Calculated properties

With r²SCAN, we obtain for Ba3Sn2 (P43212) (-1% uniaxial strain along [001]) a calculated smallest direct gap of 0.805 eV.

With r²SCAN, we obtain for Al3 O6 Sc1 (R3) a lowest optical phonon at the zone centre (negative if imaginary) of 246.2 cm⁻¹.

Calculations on lithium metagermanate (Cmc21) (biaxially strained by +0.5% in the (010) plane) with rigid-ion Morse (force field) yield an energy relative to the unstrained cell of 0.180 meV/atom and a mean in-plane stress, positive in tension of 0.545 GPa.

Calculations on Ge4SSeTe2 (C2/m) (at 2 GPa) with LDA yield a lattice constant a of 13.03 Å, a lattice constant b of 3.962 Å, a lattice constant c of 6.861 Å, a density of 6.255 g/cm³, a mean distance to the nearest neighbour of 2.735 Å and a shortest distance from Se to its first shell of neighbours of 2.745 Å.

With rev-vdW-DF2, we obtain for α-stannous oxide a volume of 18 Å³ per atom. Experiment gives it a volume of 17.46 Å³/atom (diffraction).

With r²SCAN, we obtain for SiGe3 (P-4m2) a lowest optical phonon at the zone centre (negative if imaginary) of 95.25 cm⁻¹.

Calculations on TaAs (I41md) (-2.25% biaxial strain in the (001) plane, other dimensions held) with SevenNet-0+D3(BJ) (machine-learned potential) (remark: without LO-TO splitting) yield a highest zone-center phonon of 257 cm⁻¹. When unstrained TaAs (non-centrosymmetric body-centred tetragonal, I41md) is measured, the highest zone-centre phonon is 260.9 cm⁻¹ (single crystal, 300 K, polarized Raman scattering).

With SCAN, we obtain for BiRuLa2O6 (R3) (at 10 GPa) a calculated band gap of 0.0 eV.

With PBE, we obtain for LiAgNb2O6 (R3) (+3.6% biaxial strain in the (0001) plane, other dimensions held) a mean distance to the nearest neighbour of 1.987 Å, a shortest distance from O to its first shell of neighbours of 1.900 Å and a longest distance from O to its first shell of neighbours of 1.919 Å.

With HSE06+D3(BJ)-ATM, we obtain for S5 Se3 Sn4 (Pm) a calculated smallest direct gap of 1.608 eV. When SnS1.25Se0.75 (alloy, P-3m1) is measured, the optical gap is 1.71 eV (300 K, piezoreflectance).

Calculations on Pt (Fm-3m) with PBE+SOC yield a density of states within about 0.2 eV of the Fermi level of 1.655 states/eV per atom and a mean Fermi velocity of 3.836 10⁵ m/s.

Calculations on Mo1 Ru1 (R-3m) with PBE yield a density of states within about 0.2 eV of the Fermi level of 1.042 states/eV per atom, a mean Fermi velocity of 5.502 10⁵ m/s, a Drude plasma energy (mean over directions) of 8.482 eV, a Drude plasma energy (in the basal plane) of 9.012 eV, a Drude plasma energy (along c) of 7.307 eV and a resistivity times mean free path, ρλ (mean over directions) of 4.774 10⁻¹⁶ Ω m².

Calculations on 6H-carborundum (P63mc) with PBEsol yield a formation energy of -0.3 eV per atom. Experimentally, it has a formation enthalpy of -65.2 kJ/mol (6H, 298 K).

Calculations on a 2D form of Ge1 S1 Se1 with PBE (remark: doubtful) yield an ionization energy of 6.0 eV.

Calculations on Br1 Fe1 Ni1 Sb1 (P3m1) with PBEsol yield a volume of 17 Å³ per atom.

With PBE+D3(BJ), we obtain for Pt1 Se4 Sn1 (P-3m1) a lattice constant a of 3.812 Å, a lattice constant c of 10.74 Å, a density of 7.734 g/cm³, a mean distance to the nearest neighbour of 2.631 Å, a shortest distance from Se to its first shell of neighbours of 2.535 Å and a longest distance from Se to its first shell of neighbours of 2.726 Å.